* Nb5Te2S2 [C2/m, #12]: PBEsol D(E) averaged from about 0.4 eV below to about 0.4 eV above E_F 0.568 states/eV per atom
* Al8AsPSb6 [Amm2]: r²SCAN ΔE_f -0.3 eV per atom
* Sr-122 [I4/mmm, #139]: LDA (remark: doubtful: it includes the strain energy of another functional's geometry) ΔE_f -0.6 eV per atom
* zinc-blende SiGe [F-43m]: PBE computed band-gap energy 0.6 eV; vs experimental value: Si0.5Ge0.5 (alloy, amorphous): optical gap = 1.45 eV (film, hydrogenated a-Si,Ge:H, about 50 at.% Ge, glow discharge, Tauc plot)
* zinc telluride [I-4m2, #119], point defect Te_Zn^0, under -1.2% of biaxial strain in the (001) plane, 32-atom cell, Zn-rich: MACE-MPA-0 (machine-learned potential) energy of formation 3.6 eV
* stannous oxide [Pmn21, #31], two-dimensional structure, 1 layer: PBE+D3(BJ) ΔE_f -1.2 eV per atom
* magnesium metavanadate [C2/m, #12]: PBEsol lattice constant a 9.873 angstrom, unit-cell edge length b 3.458 angstrom, c 7.015 angstrom, mass per unit volume 3.110 g/cm³, mean nearest-neighbour distance 1.735 angstrom, lattice parameter β (conventional cell) 97.87 deg; vs experimental value: a = 9.296, b = 3.5, c = 6.741 Å (monoclinic brannerite-type, powder XRD, on the paper's own axes)
* VReB4 (vanadium rhenium boride) [P-6m2, #187], point defect v_Re^0, 24-atom cell: PBE D(E) averaged from about 0.4 eV below to about 0.4 eV above E_F 0.458 states/eV per atom